We ran DFT (PBEsol) on lanthanum copper oxyselenide (P4/nmm) and found that its volume is 17.4 Å³/atom. As measured, it has a volume of 18.19 Å³/atom (diffraction). When Ca2P (R-3m) is calculated with DFT (LDA), the volume is 32.2 Å³/atom. We ran PET-OMat-S (machine-learned potential) on InB2As2P (P3m1) and found that its volume is 17.6 Å³/atom. When LuScSi2Se7 (C2) (at 8 GPa) is calculated with DFT (PBEsol), the volume is 22.2 Å³/atom. We ran PET-OMat-S (machine-learned potential) on ScInGaN3 (C2/m) and found that its volume is 11.6 Å³/atom. When MoPF (P-6m2) is calculated with rev-vdW-DF2, the volume is 14.9 Å³/atom. When TaNbO5 (Pm) (at 4 GPa) is calculated with DFT (LDA), the volume is 13.1 Å³/atom. We ran AM05 on anti-ReO3 copper nitride (-2.4% uniaxial strain along [001]) and found that its volume is 13.4 Å³/atom. When unstrained Cu3N (Pm-3m) is measured, the volume is 13.87 Å³/atom (diffraction). We ran DFT (PBEsol) on Sc3AlN4 (Pmmm) and found that its volume is 10.5 Å³/atom. When In2Ga3AlP6 (Cm) (at 3 GPa) is calculated with DFT (LDA), the volume is 18.9 Å³/atom. When NbMoPt4Si6 (Pm) (-0.5% uniaxial strain along [010]) is calculated with MACE-MPA-0 (machine-learned potential), the volume is 15.0 Å³/atom. When ordered Si0.25Ge0.75O2 (Immm) (+3% biaxial strain in the (001) plane) is calculated with PBE+D3(BJ), the volume is 9.8 Å³/atom. We ran PBE+D3(BJ) on HfZrSnSe6 (P3m1) and found that its volume is 24.8 Å³/atom. We ran DFT (PBE) on Cr6RuIrN2 (P4/mmm) (+3% biaxial strain in the (001) plane) and found that its volume is 11.5 Å³/atom. We ran vdW-DF-cx on MoSiC2 (P-4m2) and found that its volume is 11.9 Å³/atom. We ran DFT (PBE) on VZrCN (P4/mmm) (remark: doubtful) and found that its volume is 11.0 Å³/atom. When titanium orthosilicate (I-4) is calculated with PW91, the volume is 21.0 Å³/atom. When InTe (Fm-3m) (at 3 GPa) is calculated with PBE+D3(BJ), the volume is 27.7 Å³/atom. Experiment gives InTe (Fm-3m) at ambient pressure a volume of 29.22 Å³/atom (diffraction). When Mo2GaC MAX phase (P6_3/mmc) (+0.75% biaxial strain in the (0001) plane) is calculated with DFT (PBEsol), the volume is 13.1 Å³/atom. When ordered Na0.5Li0.5I3O8 (P-4) (at 5 GPa) is calculated with DFT (PBE), the volume is 13.8 Å³/atom. We ran DFT (PBE) on L10 IrMn (P4/mmm) (-2.4% biaxial strain in the (110) plane) and found that its volume is 12.8 Å³/atom. In experiments on unstrained IrMn (P4/mmm), the volume is 13.53 Å³/atom (diffraction). When WTi4C5 (R-3m) is calculated with SevenNet-0 (machine-learned potential), the volume is 10.2 Å³/atom. When Y2CdZrO6 (P2_1/c) is calculated with MACE-MPA-0+D3(BJ) (machine-learned potential), the volume is 13.7 Å³/atom. When CoAg2Al2 (R-3m) (no spin) is calculated with DFT (PBE), the volume is 15.2 Å³/atom. We ran DFT (r2SCAN) on ordered W0.5Mo0.5Ge0.25Si1.75 (P4mm) and found that its volume is 13.6 Å³/atom. We ran PBE+U on FeCoP2O8 (P21/m) and found that its volume is 11.8 Å³/atom. When La2Au2GeIn (P3m1) (+1% uniaxial strain along [1-100]) is calculated with DFT (PBE), the volume is 25.5 Å³/atom. We ran vdW-DF-cx on K2ClBr (R-3m) and found that its volume is 33.8 Å³/atom. We ran PET-OMAD-S (machine-learned potential) on Hf5Zr2C7 (C2/m) (-3% biaxial strain in the (100) plane) and found that its volume is 11.9 Å³/atom. We ran PBE+D3(BJ) on Sb2SeTe2 (Cm) and found that its volume is 29.2 Å³/atom. In the lab, Sb2SeTe2 (R-3m) shows a volume of 30.32 Å³/atom (302 K, diffraction). We ran r²SCAN+D3(BJ) on ordered ZrSnS3.5Se0.5 (P3m1) (at 0.5 GPa) and found that its volume is 22.9 Å³/atom. We ran DFT (PBEsol) on ordered In0.5Ga0.5Sb (P3m1) and found that its volume is 31.6 Å³/atom.